DFT results

With PBEsol, we obtain for Co (Fm-3m) an elastic constant C12 of 184.1 GPa, an elastic constant C44 of 157.3 GPa, a largest spin moment on one atom of 1.632 μB, a Poisson's ratio (Hill average) of 0.290, a longitudinal speed of sound in a polycrystal of 6.332 km/s and a transverse speed of sound in a polycrystal of 3.442 km/s. As measured, it has a C12 of 160 GPa (298 K), a C44 of 92 GPa (298 K) and a Poisson's ratio of 0.337 (β (fcc), 298 K). As measured, Co (P63/mmc) has a longitudinal speed of sound of 5.73 km/s (polycrystal). As measured, Co (cubic close-packed (fcc), nanocrystalline, Fm-3m) has an ordered moment of 1.8 μB (film, 21.6 nm, for Co, 300 K, SQUID magnetometry). As measured, Co (hcp, P63/mmc) has a transverse speed of sound of 3037 m/s (polycrystal).